Simulation summary

Within AM05, orthorhombic ordered Hf0.5Ti0.5WMo in #44 (+1% biaxial strain in the (001) plane) is found to have a DOS within ~0.2 eV of E_F of 0.491 states/eV per atom. hexagonal VZnAl4 in #182 was studied in DFT (PBE), where its maximum atom-resolved spin moment equals 1.340 Bohr magnetons. Within DFT-LDA, a 2D slab of PbZrBr6 (+3% biaxial strain in its plane) is found to have a conduction band minimum below the vacuum level of 4.41 eV. Within CHGNet 0.3.0+D3(BJ) (machine-learned potential), tetragonal CdSnO2 in #99 (at 3 GPa) (remark: doubtful: it relaxed to a cell whose proportions differ from the given one's by over 8%) is found to have a wavenumber of the lowest-lying optical phonon at the Brillouin zone centre (negative if imaginary) of 96.27 cm⁻¹. rock-salt chromium nitride in #225 was studied in PET-OMat-S (machine-learned potential) (remark: not the ground state), where its B_0 equals 196 GPa. As measured, it has a bulk modulus of 257 GPa (powder, 300 K, synchrotron X-ray diffraction in a large-volume press). rhombohedral Sr2Hg4CdTl in #166 was studied in PET-OMAD-S (machine-learned potential), where its G_VRH equals 8.58 GPa, its VRH-averaged elastic modulus E equals 23.98 GPa, its elastic stiffness coefficient c11 equals 53.63 GPa, its elastic stiffness coefficient c12 equals 32.78 GPa, its elastic stiffness coefficient c13 equals 28.50 GPa and its elastic stiffness coefficient c33 equals 60.45 GPa. Within HSE03, a 2D slab of MoSeTe (remark: doubtful: the step to a band edge, which was taken from another method's bands, may not hold here) is found to have a conduction band minimum below the vacuum level of 4.02 eV. Within DFT (PBEsol), a 2D slab of Sn2BiNbO6 is found to have an ionization potential of 5.56 eV. Cu6B2C3O3 in Pmm2 was studied in DFT (PBE), where its theoretical density equals 5.407 g/cc, its ⟨d_NN⟩ equals 1.720 Å, its lattice constant a equals 2.815 Å, its unit-cell parameter b equals 5.854 Å, its c lattice constant equals 9.077 Å and its first-shell ⟨d⟩ at the Cu site equals 2.207 Å. Within BLYP, tetragonal Sn4ZnTe5 in #139 (remark: without LO-TO splitting) is found to have a highest phonon wavenumber at q = 0 (without LO–TO splitting) of 141 cm⁻¹. Within DFT (PBE), orthorhombic Pb3HfTi2O9 in #65 (remark: doubtful) is found to have a hole effective mass (harmonic mean over directions) of 0.461 m_0. Within DFT (PBE), SnSiO4 in P-421m (+0.75% biaxial strain in the (001) plane) is found to have a lattice constant a of 4.559 Å, a c lattice constant of 5.950 Å, a theoretical density of 5.660 g/cc, a ⟨d_NN⟩ of 1.847 Å, a distance from silicon to the closest atom in its first coordination shell of 1.805 Å and a maximum first-shell Si–neighbour separation r_max of 1.929 Å. Within DFT (PBE), monoclinic Cr3AuGe6 in #12 is found to have an E_form of 0.16 eV/atom. Within WC, antiperovskite Mn3AlC in Pm-3m (on the lattice of Mn3GaC) is found to have a DOS within ~0.2 eV of E_F of 0.722 states/eV per atom, an electron spin polarization in an energy window around E_F of -37.14 % and a maximum atom-resolved spin moment of 1.242 Bohr magnetons. In experiments on unstrained Mn3AlC (perovskite type, Pm-3m), the ordered moment is 1.25 μB (for Mn). Sn2SSe3 in Pm (+0.8% uniaxial strain along [001]) was studied in HSE06 hybrid DFT (remark: doubtful: the k-points may have missed a band edge, or a crossing of bands), where its calculated smallest direct gap equals 1.475 eV. Within r2SCAN meta-GGA, hexagonal BiTaTe4 in #187 is found to have a DOS within ~0.2 eV of E_F of 0.818 states/eV per atom. Within HSE06 hybrid DFT, In4GaAlP6 in Cm (+1.5% uniaxial strain along [100]) is found to have a calculated smallest direct gap of 1.862 eV. rhombohedral ordered ScGa0.5Al0.5O3 in #146 was studied in DFT (PBEsol), where its volume per atom equals 10.3 A^3/atom. TaVMoO8 in Cm (at 7.5 GPa) was studied in r2SCAN meta-GGA, where its average electron effective mass equals 1.14 m_0. Within DFT (PBE), monoclinic ordered PbSe0.5Te0.5 in #8 (remark: doubtful: it includes the strain energy of another functional's geometry) is found to have an energy relative to the ordered C2/m structure of -7.726 meV per atom. tetragonal nickel selenide in #131 (-3% uniaxial strain along [001]) was studied in DFT (PBEsol), where its mean carrier speed at the Fermi energy equals 3.349 10⁵ m/s, its strain energy equals 3.965 meV per atom and its σ (uniaxial, tension positive) equals -2.508 GPa. Mg2SiO4 in Fd-3m (-0.8% uniaxial strain along [110]) was studied in DFT (PBEsol) (remark: doubtful), where its hole effective mass (harmonic mean over directions) equals 2.215 m_0. monoclinic PdReSe2Te2 in #6 (on the lattice of PtReSe2Te2) was studied in r²SCAN+rVV10 (remark: doubtful: the average over energy may be far from the value at the Fermi level itself, and can even change the other way), where its DOS within ~0.2 eV of E_F equals 0.472 states/eV per atom. monoclinic Fe3Li3Se4 in #8 was studied in DFT (PBE) (remark: not the ground state), where its DOS within ~0.2 eV of E_F equals 0.799 states/eV per atom, its electron spin polarization in an energy window around E_F equals -76.31 % and its maximum atom-resolved spin moment equals 3.133 Bohr magnetons. Within rSCAN, tetragonal Ba2HfVO6 in #123 is found to have a DOS within ~0.2 eV of E_F of 0.205 states/eV per atom, an electron spin polarization in an energy window around E_F of 100 % and a maximum atom-resolved spin moment of 1.034 Bohr magnetons. Within revPBE, trigonal Pt2Al3 in #164 (on the lattice of Pt2Ga3) is found to have a DOS within ~0.2 eV of E_F of 0.183 states/eV per atom. Within PET-OMat-S (machine-learned potential), AuScO2 in R-3m is found to have a volume per atom of 14.2 A^3/atom. A 2D slab of ordered In0.5Ga0.5S (+0.5% uniaxial strain along a shortest lattice vector) was studied in DFT (PBE), where its average electron effective mass equals 0.24 m_0. A 2D slab of molybdenum diselenide was studied in DFT-LDA, where its conduction band minimum below the vacuum level equals 3.95 eV. Cu2InGaO4 in P2/m (-1% uniaxial strain along [100]) was studied in PET-MAD-S 1.6 (machine-learned potential), where its volume per atom equals 12.2 A^3/atom. Within PET-OMat-S (machine-learned potential), half-Heusler LuPtBi in F-43m is found to have a volume per atom of 24.7 A^3/atom. BaSrRu2O6 in Imm2 was studied in DFT (PBE) (remark: doubtful: it includes the strain energy of another functional's geometry), where its E_form equals -1.71 eV/atom.